Calculated properties

At the HISS level, Ga2AlAs3 (Cmc21) shows a calculated band gap of 2.11 eV.
According to AM05, CaSiTeO6 (#188) (+3% uniaxial strain along [0001]) has a calculated band gap of 3.41 eV.
According to DD-PBE0, rock-salt SrS has a calculated band gap of 3.88 eV. In experiments on SrS (Fm-3m), the band gap is 4.32 eV (an indirect gap, at an unstated temperature).
At the r2SCAN level, alpha-cristobalite GeO2 (+3% biaxial strain in the (110) plane) shows a calculated band gap of 4.19 eV. Measurements on unstrained GeO2 (rutile, P42/mnm) find a band gap of 4.68 eV.
At the DD-r2SCANH level, KHF2 (#166) shows a calculated band gap of 13.30 eV.
According to DD-r2SCANH, ZrSn3S8 (#166) has a calculated band gap of 1.79 eV.
According to HSE06, Ba2Lu2O5 (#123) has a calculated band gap of 3.43 eV.
At the RS-DDH level, HfZr2C3 (#156) (+1.6% biaxial strain in the (0001) plane, other dimensions held) shows a calculated band gap of 0.76 eV.